## hexagonal TiMnAs in #189
r2SCAN+rVV10 results
calculated density: 6.78 g/cm3
formation energy ΔEcp relative to the most competing phases: 25 meV atom⁻¹
cohesive energy: 4.58 eV atom⁻¹

## trigonal Na2Al2O(BO3)2 in #149
r2SCAN+U results
volume: 11.8 Å3/atom
measured: Na2Al2O(BO3)2 (P-31c): volume 11.78 Å³/atom (diffraction)

## orthorhombic ScWN3 in #33
DFT-r2SCAN results
volume: 11.0 Å3/atom

## monoclinic MgSnP2 in #9
r2SCANh results
calculated electronic band gap: 2.24 eV

## trigonal Na3MnScO3F2 in #156
r2SCAN+U results
magnetisation with non-collinear order allowed: 0.00 T
net magnetic moment per magnetic atom with unconstrained spin directions: 0.00 μB

## AgCu3V4O12 in Im-3
DFT-PBE results
highest magnetic moment on any atom: 0.13 μB
spontaneous magnetization: 0.00 T
Fermi-level spin polarization magnitude: 35 %
E(lowest non-FM order) − E(FM): 0.0 meV per magnetic atom

## orthorhombic ErPt2Ge in #62, NM calculation
DFT-PBE results
volume: 18.3 Å3/atom

## orthorhombic In2WO6 in #60
DFT-r2SCAN results
ΔEf: -2.06 eV atom⁻¹

## hexagonal RbF in #194
DFT-r2SCAN results
volume: 22.3 Å3/atom
measured: RbF (Fm-3m): volume 22.43 Å³/atom (diffraction)

## Be3(SO4)2Cl2 in I-4
DFT-HSE06 results
ΔEf: -1.81 eV atom⁻¹

## tetragonal Sc2CoIn in #123
DFT-PBEsol results
calculated electronic band gap: 0.00 eV

## cubic BaCaAlNbO6 in #216
DFT-r2SCAN results
ΔEf: -3.21 eV atom⁻¹